According to LDA, AgPtCu (space group P4/nmm) has an atomic volume of 13.9 Å3/atom.
According to r²SCAN, Li5PS (space group P4/mmm) has an atomic volume of 14.1 Å3/atom.
According to HISS+SOC, BaRh2GeAs (space group I4mm) ((001) biaxial strain, ε = +3%) has an atomic volume of 21.8 Å3/atom.
According to PBEsol, KMgAgTe2 (space group I-4m2) has an atomic volume of 29.8 Å3/atom.
At the PBEsol level, MgCuZn (space group Imma) shows an atomic volume of 14.7 Å3/atom.
At the rVV10 level, Sn2HfSiO6 (space group R3) shows an atomic volume of 15.7 Å3/atom.
According to SevenNet-0 (machine-learned potential), Zn2GeO4 (space group Cmmm) has an atomic volume of 10.9 Å3/atom. In experiments on Zn2GeO4 (R-3), the volume is 13.41 Å³/atom (diffraction).
According to LDA, ZrIr2Ga (space group I4/mmm) has an atomic volume of 15.2 Å3/atom.
According to PET-OMAD-S (machine-learned potential), TiGa (space group P4/mmm) has an atomic volume of 16.4 Å3/atom.
At the r²SCAN level, Pb2CdSnTe4 (space group R3m) shows an atomic volume of 32.4 Å3/atom.
According to r²SCAN, CrGe (space group P213) ((001) biaxial strain, ε = +1%) has an atomic volume of 14.1 Å3/atom.
At the r²SCAN0+SOC level, HP-Bi2O3 ((0001) biaxial strain, ε = +0.8%) shows an atomic volume of 16.3 Å3/atom. When unstrained Bi2O3 (P-421c) is measured, the volume is 16.91 Å³/atom (diffraction).
At the SOGGA11 level, Cu2Co2PtNi (space group P4/mmm) shows an atomic volume of 12.7 Å3/atom.
At the PBEsol level, NaAlSe2 (space group C2) (uniaxial strain ∥ [010]: +2.4%) shows an atomic volume of 37.3 Å3/atom. When unstrained NaAlSe2 (C2/c) is measured, the volume is 24.88 Å³/atom (diffraction).
At the MACE-MPA-0 (machine-learned potential) level, Sc2TaC2 (space group C2/c) shows an atomic volume of 14.5 Å3/atom.
At the PBEsol level, CaFeOS (space group P21) shows an atomic volume of 16.6 Å3/atom. In the lab, CaFeOS (P63mc) shows a volume of 17.29 Å³/atom (293 K, diffraction).